Simulation summary

Calculations on AgCuGa (space group P-6m2) with r2SCAN yield an energy of formation of 0.0 eV per atom.

With r2SCAN+rVV10, we obtain for Rh4Fe (space group I4/m) (remark: not the ground state) an energy of formation of -0.1 eV per atom.

With AM05, we obtain for Cd3Mg3S2Se4 (space group P3m1) an energy of formation of -0.9 eV per atom.

With LDA, we obtain for Ga7PAs5Sb (space group R3m) (remark: doubtful: it includes the strain energy of another functional's geometry) an energy of formation of -0.3 eV per atom.

Calculations on TiNbC2 (space group R-3m) with RPA@r2SCAN yield an energy of formation of -0.8 eV per atom.

Calculations on YSc2InN4 (space group P4mm) with MS0 yield an energy of formation of -1.4 eV per atom.

Calculations on AgCu2Al2 (space group P3m1) with MS2 (remark: doubtful: it includes the strain energy of another functional's geometry) yield an energy of formation of -0.1 eV per atom.

Calculations on BAl3P3Sb (space group P3m1) with HSE06 yield an energy of formation of -0.2 eV per atom.

Calculations on Sc3In2AlN6 (space group P-3m1) with PBEsol yield an energy of formation of -1.1 eV per atom.

Calculations on LaLuH4 (space group P4/nmm) ((2+2) SL) with PET-OMat-S (machine-learned potential) yield an energy of formation of -0.7 eV per atom.

With MACE-MPA-0 (machine-learned potential), we obtain for Sr2PdPtSb2 (space group Pc) an energy of formation of -0.9 eV per atom.

Calculations on chalcopyrite copper aluminum diselenide with LDA yield an energy of formation of -0.6 eV per atom.

Calculations on ordered Hf0.5Zr0.5Zn (space group P4mm) with vdW-DF3-opt2 yield an energy of formation of -0.2 eV per atom.

With PBEsol, we obtain for ZrRuNiZn (space group Pmmm) an energy of formation of -0.4 eV per atom.

Calculations on TiAgGa2 (space group P4/mmm) with PBEsol yield an energy of formation of -0.3 eV per atom.

Calculations on ScNi4Pb (space group Cmmm) with BEEF-vdW yield an energy of formation of -0.1 eV per atom.

With PET-OMat-S (machine-learned potential), we obtain for TaCoNiCu (space group Pmmm) an energy of formation of -0.1 eV per atom.

With r2SCAN, we obtain for CaIn4Sb2 (space group C2/m) an energy of formation of -0.2 eV per atom.

With PET-OMat-S (machine-learned potential), we obtain for WV3N4 (space group P3m1) an energy of formation of -0.7 eV per atom.

Calculations on Pt5Ag (space group Cmmm) with r2SCAN+SOC (remark: doubtful: it includes the strain energy of another functional's geometry) yield an energy of formation of 0.0 eV per atom.

With LDA, we obtain for BaAuH3 (space group R3m) an energy of formation of -0.5 eV per atom.

Calculations on ScRhPt2 (space group P4/mmm) with MS-B86bl yield an energy of formation of -0.9 eV per atom.

With HSE06, we obtain for In2Al3As4P (space group R3m) (remark: doubtful: it includes the strain energy of another functional's geometry) an energy of formation of -0.5 eV per atom.

Calculations on AgBr3 (space group R-3m) with LDA (remark: doubtful: it relaxed to a cell whose proportions differ from the given one's by over 8%) yield an energy of formation of -0.4 eV per atom.

Calculations on ordered InAs0.625Sb0.375 (space group R3m) with PBEsol yield an energy of formation of -0.1 eV per atom.

Calculations on ScGe2SbSe2S3 (space group Cm) with PBEsol yield an energy of formation of -0.7 eV per atom.

Calculations on MgCuZn (space group I4mm) with LDA yield an energy of formation of -0.1 eV per atom.

Calculations on HfAuLi2 (space group F-43m) with PBEsol yield an energy of formation of -0.2 eV per atom.

Calculations on CaAg2 (space group Imma) with r2SCAN yield an energy of formation of -0.3 eV per atom. When it is measured, the formation enthalpy is -72.31 kJ/mol (KHg2 type, solution calorimetry).

Calculations on Ba2PtSe (space group P4/mmm) with HSE06 (remark: doubtful: it includes the strain energy of another functional's geometry) yield an energy of formation of -1.5 eV per atom.

Calculations on NaBaSrO6I (space group R3) with SCAN+rVV10 (remark: doubtful: it includes the strain energy of another functional's geometry) yield an energy of formation of -1.9 eV per atom.

With MACE-MPA-0 (machine-learned potential), we obtain for Ca3Pt2Au (space group P4/mmm) an energy of formation of -0.9 eV per atom.